DFT results

Q: What does GGA-PBEsol give for Mn2CoSn in F-43m (+2.4% uniaxial strain along [111]) (remark: doubtful; without LO-TO splitting)?
A: The ω_max(Γ) is 246 1/cm.

Task: estimate the r²SCAN result for Mg₅Ti₃ in No. 47 (cell parameters taken from Ti₃In₅) (remark: without LO-TO splitting).
Answer: ω_max(Γ) 299 1/cm

Q: What does GGA-PBEsol give for Ba2N in P4/nmm (remark: without LO-TO splitting)?
A: The ω_max(Γ) is 495 1/cm.

Q: What does r²SCAN give for Ga₂Te₅ in No. 87 ((001) biaxial strain, ε = +2.4%) (remark: without LO-TO splitting)?
A: The ω_max(Γ) is 234 1/cm.

Q: What does r²SCAN give for IrNaS₂ in No. 160 (remark: without LO-TO splitting)?
A: The ω_max(Γ) is 347 1/cm.

Task: estimate the SevenNet-0 (machine-learned potential) result for Ga₂InB₂P₅ in No. 160 (at 1.5 GPa) (remark: without LO-TO splitting).
Answer: ω_max(Γ) 616 1/cm

Task: estimate the r²SCAN result for InB₅Sb₆ in No. 156 (remark: without LO-TO splitting).
Answer: ω_max(Γ) 613 1/cm

Task: estimate the HSE result for ZnCuAgSiSe₄ in No. 82 ((100) biaxial strain, ε = +0.5%) (remark: without LO-TO splitting).
Answer: ω_max(Γ) 415 1/cm

Task: estimate the r²SCAN result for beta-HfBaP₂O₈ ((0001) biaxial strain, ε = +1.5%) (remark: without LO-TO splitting).
Answer: ω_max(Γ) 1199 1/cm

Task: estimate the PET-OMAD-S (machine-learned potential) result for Nb₂Si in No. 140 (remark: without LO-TO splitting).
Answer: ω_max(Γ) 361 1/cm

Q: What does GGA-PBEsol give for ZrHf₂N in No. 71 (remark: without LO-TO splitting)?
A: The ω_max(Γ) is 571 1/cm.

Q: What does MACE-MPA-0 (machine-learned potential) give for Ca2HfTaN4 in P2/m (remark: without LO-TO splitting)?
A: The ω_max(Γ) is 584 1/cm.

Task: estimate the PET-OMAD-S (machine-learned potential) result for MgCdSe2 in Pmn21 (remark: without LO-TO splitting).
Answer: ω_max(Γ) 269 1/cm

Q: What does r²SCAN give for Ni₂PdCo in No. 160 ((0001) biaxial strain, ε = -1.2%) (remark: without LO-TO splitting)?
A: The ω_max(Γ) is 297 1/cm.

Q: What does GGA-PBEsol give for hcp In (remark: without LO-TO splitting)?
A: The ω_max(Γ) is 123 1/cm.

Q: What does HSE give for Cu₃Li in No. 221 (remark: without LO-TO splitting)?
A: The ω_max(Γ) is 394 1/cm.

Q: What does GGA-PBEsol give for K2LiYI6 in Fm-3m (remark: without LO-TO splitting)?
A: The ω_max(Γ) is 224 1/cm.

Q: What does HSE give for Pd₂InAu in No. 99 (remark: without LO-TO splitting)?
A: The ω_max(Γ) is 171 1/cm.

Task: estimate the HSEsol result for SnNi in No. 194 (+1.5% [0001] uniaxial strain, lateral dimensions fixed) (remark: without LO-TO splitting).
Answer: ω_max(Γ) 258 1/cm

Q: What does PET-OMAD-S (machine-learned potential) give for Cu₄CaP₂ in No. 166 ((0001) biaxial strain, ε = +0.5%) (remark: without LO-TO splitting)?
A: The ω_max(Γ) is 297 1/cm.

Q: What does HSE give for Cr3Si-type AlMo₃ (remark: without LO-TO splitting)?
A: The ω_max(Γ) is 359 1/cm.

In experiments on GeSe (gamma, hexagonal layered, P63mc), the highest zone-centre phonon is 269 cm⁻¹ (Raman spectroscopy).
Q: What does DFT-LDA give for GeSe in No. 31 (remark: doubtful; without LO-TO splitting)?
A: The ω_max(Γ) is 144 1/cm.

Task: estimate the GGA-PBEsol result for ScGaN2 in Pmc21 (remark: without LO-TO splitting).
Answer: ω_max(Γ) 660 1/cm

Q: What does GGA-PBEsol give for CdY2Ag in P4/mmm (+2.4% biaxial strain in the (001) plane) (remark: doubtful: differences from other cells or methods may come from unequal k-meshes, smearings or other settings; without LO-TO splitting)?
A: The ω_max(Γ) is 151 1/cm.